| Formula | Symmetry | Case | Functional | Remark | Highest phonon wavenumber at q = 0 (without LO–TO splitting) [1/cm] | experiment |
|---|---|---|---|---|---|---|
| CrFeB8 | P2/m | - | MACE-MPA-0 (machine-learned potential) | without LO-TO splitting | 839 | - |
| WGe2 | I4/mmm | at 3 GPa | PET-OMAD-S (machine-learned potential) | without LO-TO splitting | 266 | - |
| RuNbO4 | Cmmm | - | MACE-MPA-0 (machine-learned potential) | without LO-TO splitting | 608 | - |
| tausonite (SrTiO3) | - | (001) plane strained biaxially by -0.8% | LDA | without LO-TO splitting | 582 | unstrained SrTiO3 (cubic perovskite, Pm-3m): highest zone-centre phonon = 544 cm⁻¹ (single crystal, 300 K, infrared ellipsometry) |
| NaLuS2 | R-3m | uniaxially strained by +3% along [1-100] | GGA-PBEsol | without LO-TO splitting | 278 | - |
| CoAg2Cu | P-6m2 | - | PET-OMat-S (machine-learned potential) | without LO-TO splitting | 211 | - |
| InGaPAs | P3m1 | +2.4% biaxial strain in the (0001) plane, other dimensions held | GGA-PBEsol | without LO-TO splitting | 304 | - |
| cubic LaAlO3 | - | (111) plane strained biaxially by +1.5% | PET-MAD-S 1.6 (machine-learned potential) | without LO-TO splitting | 627 | - |
| NiMgZn2 | P4/mmm | - | PET-OMat-S (machine-learned potential) | without LO-TO splitting | 231 | - |
| wurtzite AlN | P63mc | -1% uniaxial strain along [0001] | PET-OMat-S (machine-learned potential) | without LO-TO splitting | 715 | AlN (F-43m): highest zone-centre phonon = 646 cm⁻¹ (film, infrared spectroscopic ellipsometry) |
| NbAl5 | P-3m1 | - | r²SCAN | without LO-TO splitting | 373 | - |
| InBAl4N6 | P3m1 | - | PET-MAD-S 1.6 (machine-learned potential) | without LO-TO splitting | 1150 | - |
| ordered PbS0.5Se0.5 | Pmm2 | - | GGA-PBE | without LO-TO splitting | 106 | - |
| hexagonal ZnS | - | - | PBE+D3 | without LO-TO splitting | 342 | ZnS (F-43m): highest zone-centre phonon = 276.9 cm⁻¹ (inelastic neutron scattering at room temperature) |
| InLiO | P4/mmm | (001) plane strained biaxially by +1.5% | GGA-PBE | without LO-TO splitting | 353 | - |
| InTe | Fm-3m | at 6 GPa | GGA-PBE | without LO-TO splitting | 110 | - |
| Li2ClF | P4/mmm | under uniaxial strain of +3% in the [100] direction, other dimensions fixed | PET-OMAD-S (machine-learned potential) | without LO-TO splitting | 507 | - |
| ZnGeN2 | R3m | -0.8% biaxial strain in the (0001) plane | PW91 | without LO-TO splitting | 741 | unstrained ZnGeN2 (Pna21): highest zone-centre phonon = 785.9 cm⁻¹ (single crystal, polarized micro-Raman) |
| Li3NbS4 | P-43m | +0.75% biaxial strain in the (001) plane | PET-OMat-S (machine-learned potential) | without LO-TO splitting | 469 | - |
| W2MoTaS8 | P-6m2 | - | GFN1-xTB (tight binding) | without LO-TO splitting | 443 | - |
| L10 NiCu | - | - | SevenNet-l3i5 (machine-learned potential) | without LO-TO splitting | 264 | - |
| Hg2CdSeTe2 | Imm2 | - | PET-OMat-S (machine-learned potential) | without LO-TO splitting | 152 | - |
| TiTaRuAl | Pmmm | - | PET-OMat-S (machine-learned potential) | without LO-TO splitting | 359 | - |
| Ni3Sb | Pm-3m | - | GGA-PBEsol | without LO-TO splitting | 275 | - |
| IrMoO5 | Amm2 | - | SevenNet-0 (machine-learned potential) | without LO-TO splitting | 750 | - |
| alpha-quartz GeO2 | P3221 | at 4.5 GPa | GGA-PBEsol | without LO-TO splitting | 893 | GeO2 (P3121) at ambient pressure: highest zone-centre phonon = 960 cm⁻¹ (Raman) |
| Sn3Si2GeO12 | P2 | - | rigid-ion Morse (force field) | without LO-TO splitting | 990 | - |
| Ni5Ge2Al3 | P4/mmm | - | PET-OMat-S (machine-learned potential) | without LO-TO splitting | 356 | - |
| HfPtSi | Pnma | (001) plane strained biaxially by +0.5% | PET-OMat-S+D3(BJ) (machine-learned potential) | without LO-TO splitting | 394 | - |
| Ta3PdSi4 | Pm | - | MACE-MPA-0 (machine-learned potential) | doubtful: it relaxed to a cell whose proportions differ from the given one's by over 8%; without LO-TO splitting | 401 | - |
| H2CdO2 | P-3m1 | -1.5% uniaxial strain along [0001], other dimensions held | PBE+D3(BJ) | without LO-TO splitting | 3683 | unstrained H2CdO2 (P-3m1): highest zone-centre phonon = 3607 cm⁻¹ (powder, infrared absorption) |
| CuAu-ordered Ga2SbAs | P-4m2 | - | GGA-PBEsol | without LO-TO splitting | 237 | - |